{"compound": "copper scandium oxide", "space_group": "P63/mmc", "system": "on the lattice of CuGaO2", "method": "DFT-PBE", "computed band gap [eV]": 2.02, "expt.": "unstrained CuScO2 (phase not stated): band gap = 3.5 eV"}
{"compound": "TaK2SbO6", "space_group": "P4/mmm", "method": "HSE06@PBE", "computed band gap [eV]": 2.29}
{"compound": "AlGaN2", "space_group": "P3m1", "method": "DFT-HSE06", "computed band gap [eV]": 4.23}
{"compound": "Ga3ScO6", "space_group": "Cm", "method": "DFT-r2SCAN", "computed band gap [eV]": 3.11}
{"compound": "Ga3InAs4", "space_group": "Amm2", "method": "r2SCAN+D3(BJ)", "computed band gap [eV]": 0.38, "expt.": "In0.25Ga0.75As (alloy, F-43m): band gap = 1.18 eV (film, strained on GaAs, optical measurement)"}
{"compound": "Zr2HfO6", "space_group": "P-3m1", "method": "DFT-PBE", "computed band gap [eV]": 3.39}
{"compound": "CuAgBr2", "space_group": "R-3m", "system": "on the lattice of AgCuCl2", "method": "DFT-PBEsol", "computed band gap [eV]": 0.35}
{"compound": "Mg2SnGeO6", "space_group": "R3", "system": "+2.25% shear strain between [0001] and [11-20]", "method": "DFT-PBE", "computed band gap [eV]": 2.99}
{"compound": "Mo3WO12", "space_group": "Pm", "system": "+2% biaxial strain in the (001) plane", "method": "DFT-PBEsol", "computed band gap [eV]": 1.55}
{"compound": "GaPd2", "space_group": "P-62m", "system": "on the lattice of Ag2Ga", "method": "DFT (LDA)", "computed band gap [eV]": 0.00}
{"compound": "Sn2Ni2CuAg3", "space_group": "P-4m2", "method": "DFT-r2SCAN", "computed band gap [eV]": 0.00}
{"compound": "AlGa2BN4", "space_group": "Cm", "method": "HSEsol", "computed band gap [eV]": 4.10}
{"compound": "Hf2Si3C5", "space_group": "P3m1", "system": "+3% biaxial strain in the (11-20) plane, other dimensions held", "method": "HSE06@PBE", "computed band gap [eV]": 1.84}
{"compound": "Co2GaAl", "space_group": "P4/mmm", "system": "+1% uniaxial strain along [110]", "method": "DFT-PBE", "computed band gap [eV]": 0.00}
{"compound": "Ge2SiC", "space_group": "Cm", "system": "+4.5% uniaxial strain along [001]", "method": "optB86b-vdW", "computed band gap [eV]": 0.00}
{"compound": "AlSc3N4", "space_group": "P4/mmm", "method": "DFT-r2SCAN", "computed band gap [eV]": 0.50}
{"compound": "NbTaS8", "space_group": "P422", "system": "+1.2% shear strain between [100] and [001]", "method": "DFT-PBEsol", "computed band gap [eV]": 0.00}
{"compound": "Si2CGe", "space_group": "P3m1", "system": "-0.75% uniaxial strain along [0001]", "method": "DFT-r2SCAN", "computed band gap [eV]": 0.00}
{"compound": "Mo2NbTi", "space_group": "Imm2", "system": "+1.6% biaxial strain in the (001) plane", "method": "DFT-PBEsol", "computed band gap [eV]": 0.00}
{"compound": "AlGa2InSb4", "space_group": "R3m", "system": "+1.5% uniaxial strain along [0001]", "method": "DFT-r2SCAN", "computed band gap [eV]": 0.15}
{"compound": "α′-V2NaO5", "system": "at 12 GPa", "method": "DFT-r2SCAN", "computed band gap [eV]": 0.35, "expt.": "V2NaO5 (Pmmn) at ambient pressure: optical gap = 0.9 eV (single crystal, 300 K, ellipsometry)"}
{"compound": "SnSiO4", "space_group": "Cmmm", "method": "GW (G0W0@PBE)", "computed band gap [eV]": 4.19}
{"compound": "W4S5Se3", "space_group": "Pm", "system": "+1% biaxial strain in the (001) plane", "method": "GW (G0W0@PBE)", "computed band gap [eV]": 1.27}
{"compound": "Hg4SSe3", "space_group": "P3m1", "system": "-2.4% biaxial strain in the (0001) plane", "method": "AM05", "computed band gap [eV]": 0.00}
{"compound": "molybdenum ditelluride", "system": "isolated sheet, +3% biaxial strain in its plane", "method": "PW91", "computed band gap [eV]": 0.85}
{"compound": "Ni2IrCoSi4", "space_group": "Pm", "method": "TPSS", "computed band gap [eV]": 0.00}
{"compound": "Ga7InTe8", "space_group": "P3m1", "method": "PBEsol+D3(BJ)", "remark": "doubtful: the gap is so narrow that the bands may be crossed or inverted", "computed band gap [eV]": 0.13}
{"compound": "TlLuTe2", "space_group": "R-3m", "method": "DFT-PBEsol", "computed band gap [eV]": 0.55}
{"compound": "Si2SSe3", "space_group": "C2", "method": "DFT-PBE", "computed band gap [eV]": 2.35}
{"compound": "Al4NSb3", "space_group": "Cmmm", "method": "rSCAN", "computed band gap [eV]": 0.00}
{"compound": "potassium tetrabromopalladate(II)", "space_group": "P4/mmm", "method": "HSE06@PBE", "computed band gap [eV]": 2.58, "expt.": "optical gap = 1.82 eV (single crystal, 8 K, optical absorption)"}
{"compound": "NiTiGe2Si2", "space_group": "C2", "system": "at 20 GPa", "method": "DFT-r2SCAN", "computed band gap [eV]": 0.00}